DFT results

compound	symmetry	system	functional	remark	result	experiment
AlCr2VB4	Pmmm, no. 47	W_V defect, on 1 of 4 sublattice sites	HISS	-	D(E) averaged from about 0.4 eV below to about 0.4 eV above E_F 0.205 states/eV per atom	-
RuMg3O6	R-3, no. 148	Fe_Ru defect (site 2 of 2), on 1 of 4 sublattice sites	r²SCAN	-	D(E) averaged from about 0.4 eV below to about 0.4 eV above E_F 0.284 states/eV per atom; spin polarization near the Fermi level 79.29 %; total spin magnetic moment of the cell 8 μ_B; maximum local spin moment 2.600 μ_B	-
In2NiY6	P-62m, no. 189	V_Y⁰ defect (14-fold site), 27-site supercell	HSE	-	D(E) averaged from about 0.4 eV below to about 0.4 eV above E_F 0.877 states/eV per atom	-
AlFeCo2	Fm-3m, no. 225	Sb_Fe defect, on 1 of 8 sublattice sites	r²SCAN	doubtful	D(E) averaged from about 0.4 eV below to about 0.4 eV above E_F 0.318 states/eV per atom; spin polarization near the Fermi level 20.25 %	-
Cr3Si-type PtNb3	-	Ni_Pt defect, doped with 25% nickel	r2SCAN+rVV10+SOC	doubtful: the average over energy may be far from the value at the Fermi level itself, and can even change the other way	D(E) averaged from about 0.4 eV below to about 0.4 eV above E_F 1.012 states/eV per atom	-
antiperovskite PdCo3N	-	-	GGA-PBEsol	-	D(E) averaged from about 0.4 eV below to about 0.4 eV above E_F 1.091 states/eV per atom; spin polarization near the Fermi level -57.87 %; maximum local spin moment 1.506 μ_B	PdCo3N (Pm-3m): ordered moment = 1.2 μB (film, for Co, magnetometry)
SnIrCe	P-62m, no. 189	-	r²SCAN	-	D(E) averaged from about 0.4 eV below to about 0.4 eV above E_F 1.388 states/eV per atom; spin polarization near the Fermi level 55.54 %; maximum local spin moment 0.399 μ_B	-
BiSn3Ag4Ba2	P-4m2, no. 115	Bi_Ag⁰ defect (site 2 of 3), 30-site supercell	r2SCAN+SOC	-	D(E) averaged from about 0.4 eV below to about 0.4 eV above E_F 0.395 states/eV per atom	-
Nb2TiGe6	C222, no. 21	V_Nb⁰ defect, 36-site supercell	OFR2	-	D(E) averaged from about 0.4 eV below to about 0.4 eV above E_F 0.370 states/eV per atom	-
VW4CN4	P3m1	As substituting for N (site 4 of 4), 1 in 16	r²SCAN	-	D(E) averaged from about 0.4 eV below to about 0.4 eV above E_F 0.334 states/eV per atom	-
Zr4NbAu3	P4/mmm	W substituting for Nb, 1 in 4	HSE	-	D(E) averaged from about 0.4 eV below to about 0.4 eV above E_F 0.875 states/eV per atom	-
Ba4GeP	P4/mmm	As substituting for P, 1 in 4	HSE12s	-	D(E) averaged from about 0.4 eV below to about 0.4 eV above E_F 0.492 states/eV per atom	-